Calculated properties

[SevenNet-0 (machine-learned potential)] Ba₂Ni₂Sn (C2/c): atomic volume = 26.7 Å3/atom
[DFT-LDA] SnTiCl₆ (Fm3̄m): atomic volume = 32.3 Å3/atom
[CHGNet 0.3.0+D3(BJ) (machine-learned potential)] C₁₀H₂₄Cu₂N₄O₈ (P1̄), at 8 GPa (remark: not the ground state): atomic volume = 6.4 Å3/atom [measured: C10H24Cu2N4O8 (P-1) at ambient pressure: volume = 8.57 Å³/atom (123 K, diffraction)]
[DFT (PBEsol)] ordered Mg₀.₂₅Hg₀.₅Zn₀.₂₅Te (P4̄m2), -1% uniaxial strain along [001]: atomic volume = 32.4 Å3/atom
[SOGGA] Li₂RaGeSe₄ (I4̄2m), -0.8% uniaxial strain along [100]: atomic volume = 25.5 Å3/atom
[rigid-ion Morse (force field)] TiSiO₄ (Cmmm): atomic volume = 9.4 Å3/atom
[DFT (PBEsol)] Ti₄InPbN₂ (P6̄m2), -2.4% biaxial strain in the (0001) plane: atomic volume = 14.2 Å3/atom
[hybrid DFT (HSE06)] Na₃AlF₆ (I4/mmm), at 20 GPa: atomic volume = 11.2 Å3/atom [measured: Na3AlF6 (P21/c) at ambient pressure: volume = 11.74 Å³/atom (diffraction)]
[SCAN] LuTaO₄ (I4₁/amd): atomic volume = 13.9 Å3/atom [measured: LuTaO4 (P2/c): volume = 11.92 Å³/atom (diffraction)]
[OFR2] Co₂In (P6₃/mmc): atomic volume = 13.6 Å3/atom
[WC] PtAgF₄ (C2/m): atomic volume = 15.1 Å3/atom
[DFT (r2SCAN)] Sr₂Ru₄CuSb₃ (P4̄m2): atomic volume = 21.0 Å3/atom
[SG4] kesterite Cu₂ZnSnSe₄, +0.75% biaxial strain in the (110) plane: atomic volume = 22.8 Å3/atom [measured: unstrained Cu2ZnSnSe4 (I-42m): volume = 22.93 Å³/atom (diffraction)]
[PET-OMAD-S (machine-learned potential)] CaPdCuGa₂ (I4̄m2), at 7.5 GPa: atomic volume = 16.4 Å3/atom
[DFT (PBEsol)] CsHTe (P21/m), at 0.5 GPa: atomic volume = 33.4 Å3/atom
[SevenNet-l3i5 (machine-learned potential)] UReB3 (P63/mmc), +1.2% biaxial strain in the (0001) plane: atomic volume = 11.6 Å3/atom [measured: unstrained UReB3 (P63/mmc): volume = 11.40 Å³/atom (diffraction)]
[DFT-LDA] Rb2CdGeSe4 (I-4): atomic volume = 29.8 Å3/atom
[DFT (PBEsol)] LiNbRhAl (F4̄3m): atomic volume = 14.1 Å3/atom
[PET-MAD-S 1.6 (machine-learned potential)] HfTa₃Si₂Ge₂ (Pm): atomic volume = 16.1 Å3/atom
[DFT (PBEsol)] Ru₂RhCo₄Ni (P4/mmm): atomic volume = 11.4 Å3/atom
[DFT (r2SCAN)] ordered Cs₀.₅K₀.₅ZnSb₀.₇₅P₀.₂₅ (Cm), +1.6% uniaxial strain along [001]: atomic volume = 32.3 Å3/atom
[DFT (r2SCAN)] Pb₇S₆Te (R3̄m): atomic volume = 27.7 Å3/atom
[DFT-LDA] Ga₂AlPAs₂ (Imm2), -1% biaxial strain in the (010) plane: atomic volume = 21.3 Å3/atom
[DFT-LDA] CsNbCl6 (F-43m): atomic volume = 27.6 Å3/atom